Task: estimate the r²SCAN result for cubic Cu3Co (space group Pm-3m).
Answer: lattice constant a 3.590 Å, density 8.954 g/cm³, mean distance to the nearest neighbour 2.539 Å and mean distance from Cu to its 12 nearest neighbours 2.539 Å

Q: What does r²SCAN give for tetragonal LaRu2Al2B (space group P4/mmm)?
A: The lattice constant a is 4.212 Å, the lattice constant c is 5.679 Å, the density is 6.688 g/cm³ and the mean distance to the nearest neighbour is 2.374 Å.
Measurements on it find a = 4.21, c = 5.661 Å (295 K, diffraction).

Q: What does r²SCAN give for monoclinic MgSnP2O8 (space group C2/m) ((100)-plane biaxial strain: -1%)?
A: The lattice constant a is 7.967 Å, the lattice constant b is 5.213 Å, the lattice constant c is 6.492 Å, the density is 4.102 g/cm³, the mean distance to the nearest neighbour is 1.605 Å and the shortest distance from Mg to its first shell of neighbours is 1.967 Å.

Q: What does r²SCAN+D3(BJ) give for monoclinic TiPt2S3Se3 (space group Cm) ((001)-plane biaxial strain: -1.5%)?
A: The lattice constant a is 17.75 Å, the lattice constant b is 3.520 Å, the lattice constant c is 5.830 Å, the density is 7.035 g/cm³, the mean distance to the nearest neighbour is 2.403 Å and the shortest distance from S to its first shell of neighbours is 2.319 Å.

Q: What does r²SCAN give for tetragonal KAg2SbSe4 (space group I-42m)?
A: The lattice constant a is 7.162 Å, the lattice constant c is 9.015 Å, the density is 4.974 g/cm³, the mean distance to the nearest neighbour is 2.657 Å, the shortest distance from K to its first shell of neighbours is 3.336 Å and the longest distance from K to its first shell of neighbours is 3.336 Å.

Q: What does r²SCAN give for Ba2CN2BrI (space group Cm) (at 3 GPa)?
A: The lattice constant a is 10.60 Å, the lattice constant b is 4.671 Å, the lattice constant c is 7.480 Å, the density is 4.701 g/cm³, the mean distance to the nearest neighbour is 2.253 Å and the shortest distance from Br to its first shell of neighbours is 3.305 Å.

Q: What does HSE06 give for tetragonal SrBe2As2 (space group I4/mmm)?
A: The lattice constant a is 3.782 Å, the lattice constant c is 12.87 Å, the density is 4.610 g/cm³ and the mean distance to the nearest neighbour is 2.507 Å.

Q: What does HSE06 give for orthorhombic In3Ga2P3As2 (space group Imm2) ((001)-plane biaxial strain: +1%)?
A: The lattice constant a is 4.140 Å, the lattice constant b is 4.140 Å, the lattice constant c is 28.92 Å, the density is 4.868 g/cm³, the mean distance to the nearest neighbour is 2.494 Å and the shortest distance from In to its first shell of neighbours is 2.549 Å.

Q: What does r²SCAN give for rhombohedral ZnHgTi2O6 (space group R3) (ε_[0001] = +1.2%, uniaxial)?
A: The lattice constant a is 5.191 Å, the lattice constant c is 14.52 Å, the density is 6.731 g/cm³, the mean distance to the nearest neighbour is 1.935 Å, the shortest distance from Ti to its first shell of neighbours is 1.879 Å and the longest distance from Ti to its first shell of neighbours is 2.094 Å.

Q: What does r²SCAN give for tetragonal Ca8SnGeP2 (space group I4/mmm) (at a pressure of 3 GPa)?
A: The lattice constant a is 6.945 Å, the lattice constant c is 13.83 Å, the density is 2.857 g/cm³, the mean distance to the nearest neighbour is 2.980 Å, the shortest distance from Ca to its first shell of neighbours is 2.968 Å and the longest distance from Ca to its first shell of neighbours is 3.583 Å.

Q: What does r²SCAN give for Pt8NiPd (space group P4/m) (-0.8% biaxial strain in the (001) plane)?
A: The lattice constant a is 6.122 Å, the density is 19.34 g/cm³ and the mean distance to the nearest neighbour is 2.685 Å.

Q: What does r²SCAN give for trigonal Ti5NbC3 (space group P31m)?
A: The lattice constant a is 5.308 Å, the lattice constant c is 4.921 Å, the density is 5.093 g/cm³ and the mean distance to the nearest neighbour is 2.121 Å.

Task: estimate the r²SCAN result for RbY2InS4 (space group P-6m2) (-2% biaxial strain in the (11-20) plane).
Answer: lattice constant a 3.976 Å, lattice constant c 14.86 Å, density 4.064 g/cm³, mean distance to the nearest neighbour 2.846 Å, shortest distance from Y to its first shell of neighbours 2.728 Å and longest distance from Y to its first shell of neighbours 2.758 Å

Task: estimate the HSE06 result for In3Al2As5 (space group R3m) (at 2 GPa).
Answer: lattice constant a 4.155 Å, lattice constant c 51.03 Å, density 5.047 g/cm³, mean distance to the nearest neighbour 2.516 Å, shortest distance from As to its first shell of neighbours 2.429 Å and longest distance from As to its first shell of neighbours 2.623 Å

Task: estimate the r²SCAN result for TiS (space group P-6m2).
Answer: lattice constant a 3.266 Å, lattice constant c 3.211 Å, density 4.473 g/cm³, mean distance to the nearest neighbour 2.477 Å, shortest distance from S to its first shell of neighbours 2.477 Å and longest distance from S to its first shell of neighbours 2.477 Å
In experiments on it, a = 3.287, c = 3.21 Å (powder). In experiments on TiS (P63/mmc), the density is 4.46 g/cm³.

Task: estimate the r²SCAN result for monoclinic Li4Sr3SnGeN6 (space group Cm).
Answer: lattice constant a 6.167 Å, lattice constant b 10.40 Å, lattice constant c 6.418 Å, density 4.572 g/cm³, mean distance to the nearest neighbour 2.081 Å and β of the conventional cell 92.70 °

Task: estimate the r²SCAN+rVV10 result for h-BN (ε_[1-100] = +1.2%, uniaxial).
Answer: lattice constant a 2.523 Å, lattice constant c 6.457 Å, density 2.332 g/cm³, mean distance to the nearest neighbour 1.448 Å, shortest distance from B to its first shell of neighbours 1.448 Å and longest distance from B to its first shell of neighbours 1.458 Å
Measurements on unstrained BN (hexagonal, P63/mmc) find a density of 2.27 g/cm³ (ceramic, sintered). Measurements on unstrained BN (hexagonal, graphite-like (B12), P63/mmc) find a = 2.51, c = 6.69 Å.

Q: What does r²SCAN give for Hg8S6TeSe (space group Pm)?
A: The lattice constant a is 6.985 Å, the lattice constant b is 8.528 Å, the lattice constant c is 7.397 Å, the density is 7.550 g/cm³, the mean distance to the nearest neighbour is 2.588 Å and the β of the conventional cell is 90.08 °.

Task: estimate the r²SCAN result for Ga2S2Se (space group Imm2).
Answer: lattice constant a 3.703 Å, lattice constant b 11.45 Å, lattice constant c 5.407 Å, density 4.092 g/cm³ and mean distance to the nearest neighbour 2.326 Å

Task: estimate the HSE06 result for NiSnF6 (space group R-3) (at 2.5 GPa).
Answer: lattice constant a 5.031 Å, lattice constant c 13.83 Å, density 4.787 g/cm³, mean distance to the nearest neighbour 1.969 Å, shortest distance from Sn to its first shell of neighbours 1.965 Å and longest distance from Sn to its first shell of neighbours 1.965 Å
When NiSnF6 (R-3) at ambient pressure is measured, a = 5.152, c = 13.763 Å (diffraction).

Q: What does r²SCAN+D3(BJ) give for trigonal TiMoS3Se (space group P3m1) (ε_[11-20] = +1.5%, uniaxial)?
A: The lattice constant a is 3.281 Å, the lattice constant c is 12.26 Å, the density is 4.589 g/cm³, the mean distance to the nearest neighbour is 2.432 Å, the shortest distance from Ti to its first shell of neighbours is 2.415 Å and the longest distance from Ti to its first shell of neighbours is 2.431 Å.

Q: What does r²SCAN give for trigonal Sn3Ge8Pb (space group P3m1)?
A: The lattice constant a is 4.238 Å, the lattice constant c is 21.04 Å, the density is 5.808 g/cm³, the mean distance to the nearest neighbour is 2.569 Å, the shortest distance from Sn to its first shell of neighbours is 2.618 Å and the longest distance from Sn to its first shell of neighbours is 2.675 Å.

Task: estimate the r²SCAN result for SC16 GaAs.
Answer: lattice constant a 6.961 Å, density 5.696 g/cm³ and mean distance to the nearest neighbour 2.413 Å
In the lab, GaAs (zincblende, F-43m) shows a density of 5.32 g/cm³ (300 K).

Task: estimate the r²SCAN result for cubic YAu5 (space group F-43m).
Answer: lattice constant a 7.758 Å, density 15.28 g/cm³ and mean distance to the nearest neighbour 2.896 Å

Task: estimate the r²SCAN result for trigonal Sc3C2 (space group P-3m1).
Answer: lattice constant a 3.366 Å, lattice constant c 8.485 Å, density 3.169 g/cm³, mean distance to the nearest neighbour 2.242 Å, shortest distance from Sc to its first shell of neighbours 2.196 Å and longest distance from Sc to its first shell of neighbours 2.427 Å

Q: What does r²SCAN give for hexagonal Zr3Rh2AuAl3 (space group P-62m)?
A: The lattice constant a is 7.264 Å, the lattice constant c is 3.478 Å, the density is 7.914 g/cm³ and the mean distance to the nearest neighbour is 2.697 Å.

Q: What does PBEsol give for tetragonal ErMn2Si2 (space group I4/mmm)?
A: The lattice constant a is 3.833 Å, the lattice constant c is 10.20 Å, the density is 7.387 g/cm³ and the mean distance to the nearest neighbour is 2.462 Å.
In experiments on ErMn2Si2 (I4/mmm), a = 3.896, c = 10.415 Å.

Q: What does PBEsol give for RbYIn2F6 (space group R3)?
A: The lattice constant a is 6.702 Å, the lattice constant c is 16.33 Å, the density is 4.062 g/cm³, the mean distance to the nearest neighbour is 2.289 Å, the shortest distance from F to its first shell of neighbours is 2.152 Å and the longest distance from F to its first shell of neighbours is 2.411 Å.

Q: What does r²SCAN give for InAl2BN4 (space group P-42m) (at 10 GPa)?
A: The lattice constant a is 4.322 Å, the lattice constant c is 4.208 Å, the density is 4.978 g/cm³, the mean distance to the nearest neighbour is 1.752 Å, the shortest distance from Al to its first shell of neighbours is 1.885 Å and the longest distance from Al to its first shell of neighbours is 1.885 Å.

Q: What does r²SCAN give for PdAu4Sn (space group C2/m)?
A: The lattice constant a is 9.629 Å, the lattice constant b is 4.184 Å, the lattice constant c is 5.662 Å, the density is 15.71 g/cm³, the mean distance to the nearest neighbour is 2.801 Å and the β of the conventional cell is 110.1 °.

Q: What does HSE06 give for MgCu2SiSe4 (space group I-42m)?
A: The lattice constant a is 5.699 Å, the lattice constant c is 10.96 Å, the density is 4.623 g/cm³, the mean distance to the nearest neighbour is 2.367 Å and the mean distance from Cu to its 4 nearest neighbours is 2.436 Å.
When MgCu2SiSe4 (orthorhombic, Pmn21) is measured, the density is 4.676 g/cm³ (single crystal, calculated from X-ray cell).

Q: What does r²SCAN give for orthorhombic Nb3Mo2 (space group Fmmm)?
A: The lattice constant a is 4.560 Å, the lattice constant b is 4.573 Å, the lattice constant c is 16.24 Å, the density is 9.231 g/cm³, the mean distance to the nearest neighbour is 2.769 Å and the mean distance from Mo to its 8 nearest neighbours is 2.783 Å.